Crystal; Space group; Case; Theory; Remark; Result; observed
Cd3HgSe2STe; Cm; -; r2SCAN+D3(BJ)-ATM; -; "harmonic mean of the directional hole effective masses 0.189 m0; alloy formation enthalpy from the Cm parent compounds Cd3HgSe3Te and Cd3HgS3Te 0.455 meV/atom"; -
VPd; Pmma; -; HISS; -; minimum optical phonon frequency ω_min at the Γ point (imaginary modes negative) -132.4 cm⁻¹; -
NbCuNi6; Cmmm; -; r2SCAN; -; "electronic density of states near the Fermi level (within about 0.4 eV) 1.177 states/eV per atom; highest zone-center phonon frequency of the computed cell 275.3 cm⁻¹; alloy formation enthalpy from the I4/mmm parent compounds NbNi3 and CuNi3 68.54 meV/atom"; -
TiSiC2; R3m; +1% strain along [0001], no Poisson relaxation; HSE06; -; calculated VBM–CBM gap 2.04 eV; -
zinc-blende BeS; F-43m; +2% biaxial strain in the (110) plane; GW (G₀W₀@PBEsol); -; calculated VBM–CBM gap 4.32 eV; unstrained BeS (F-43m): band gap = 5.5 eV
MgCdSe2; I-42d; -; PBEsol+D3; -; V/N 26.7 A^3/atom; -
Cr2O; P-3m1; same cell size and shape as V2O; SevenNet-l3i5 (machine-learned potential); "doubtful: it relaxed to a cell whose proportions differ from the given one's by over 8%; without LO-TO splitting"; highest-frequency Γ mode without LO–TO splitting 332 cm⁻¹; -
Mn6InGaC2; Fm-3m; +1% [001] uniaxial strain; PBEsol; -; V/N 11.1 A^3/atom; -
RuSi; Pnma; -; optB88-vdW; -; electronic density of states near the Fermi level (within about 0.2 eV) 0.718 states/eV per atom; -
SrMgZn3; I-4m2; -; WC; -; electronic density of states near the Fermi level (within about 0.2 eV) 0.551 states/eV per atom; -
PtS; P4_2/m; under biaxial strain of -1.5% in the (001) plane; SevenNet-l3i5 (machine-learned potential); -; V/N 17.3 A^3/atom; unstrained PtS (P42/mmc): volume = 18.36 Å³/atom (diffraction)
CsK2Br3; Immm; -; evGW@r2SCAN; -; calculated E_g (direct) 7.827 eV; -